Computed values

Compound; Symmetry; Case; Theory; Remark; Result; experiment
FeMnSe2; P-4m2; -; rVV10; doubtful: the run may have ended in a false, metastable or unconverged electronic or spin state; "elastic constant C12 80.02 GPa; elastic constant C13 22.94 GPa; elastic constant C33 55.43 GPa; elastic constant C44 12.65 GPa; largest spin moment on one atom 1.894 μB"; -
Al4P3As; Amm2; -; LDA; doubtful: it includes the strain energy of another functional's geometry; formation energy -0.57 eV/atom; -
Pd5Rh; P4/mmm; -1% (100) biaxial strain; TM; -; volume 14.4 Å³/atom; -
Ni2Ti2GeSi; P4mm; -; r²SCAN; doubtful; phonon-limited resistivity at 300 K 39.1 μΩ cm; -
Li2MgH4; I4/mmm; -; r²SCAN-L; -; volume 10.1 Å³/atom; -
AlNiRuMn; F-43m; -; PET-OMat-S (machine-learned potential); -; "longitudinal speed of sound in a polycrystal 6.253 km/s; transverse speed of sound in a polycrystal 3.304 km/s; elastic Debye temperature 469.1 K"; -
AlScGe; P-62m; -; HSE06; -; density of states within about 0.2 eV of the Fermi level 0.335 states/eV per atom; -
Al2CuCo; Cmme; lattice parameters set to IrCuAl2 values; r²SCAN; doubtful; "electron-phonon coupling constant λ 0.131; electrons' mean free path at 300 K 65.78 nm"; -
Pb2STe; R-3m; -; PBEsol; without LO-TO splitting; highest zone-center phonon frequency 212 cm-1; -
Ti2HfScO4; P2/m; -; PBEsol; -; elastic Debye temperature 475.3 K; -
Ge2N2O; Imm2; -; r²SCAN; -; longest distance from Ge to its first shell of neighbours 1.846 Å; -
Ga2C; P-3m1; -; HSE06; -; density of states within about 0.2 eV of the Fermi level 0.131 states/eV per atom; -
gamma-tellurium dioxide; -; strained +4.5% in shear between [010] and [001]; HISS; -; calculated smallest direct gap 5.083 eV; unstrained TeO2 (alpha-TeO2 (paratellurite), P41212): smallest direct gap = 3.79 eV (powder, diffuse reflectance spectroscopy)
Rb2CsAt3; P-3m1; -; HSE06; -; calculated smallest direct gap 3.933 eV; -
Zn2InPdBa; I4mm; lattice parameters set to BaPdInSn2 values; r²SCAN+SOC; -; density of states within about 0.2 eV of the Fermi level 0.645 states/eV per atom; -
Al2PtIr; P4/mmm; -; HSE06; without LO-TO splitting; highest zone-center phonon frequency 335 cm-1; -
Ba2SnPbO6; C2/m; +2% uniaxial strain along [100]; PBEsol; -; volume 15.0 Å³/atom; -
Al2AuAg; P4mm; -; PET-OMAD-S (machine-learned potential); doubtful: the cell and its end members may not have kept one structure; energy of mixing from AuAl and AgAl in the P4/nmm structure 3.072 meV/atom; -
potassium hexafluoroaurate; R-3; -; PBEsol; -; "elastic constant C13 7.74 GPa; elastic constant C33 35.18 GPa; elastic constant C44 6.42 GPa; Poisson's ratio (Hill average) 0.284; longitudinal speed of sound in a polycrystal 2.230 km/s; transverse speed of sound in a polycrystal 1.224 km/s"; -
Ba3LaO4; I4/mmm; -; r²SCAN; -; density of states within about 0.2 eV of the Fermi level 0.234 states/eV per atom; -
SnIr2Sc3; P4/mmm; -; PBEsol; -; "lattice constant a 3.112 Å; lattice constant c 11.33 Å; density 9.659 g/cm³; mean distance to the nearest neighbour 2.809 Å; mean distance from Ir to its 13 nearest neighbours 2.918 Å"; -
Ni3CrS4; P-43m; -; r²SCAN; -; lowest optical phonon at the zone centre (negative if imaginary) 106.7 cm⁻¹; -
RhYC2; Amm2; uniaxial [010] strain of +1%; OFR2; -; "density of states within about 0.2 eV of the Fermi level 0.203 states/eV per atom; energy relative to the unstrained cell 0.803 meV/atom; uniaxial stress, positive in tension 2.083 GPa"; -
SrLaAu2Ga2; P-3m1; -; BLYP; -; formation energy -0.78 eV/atom; -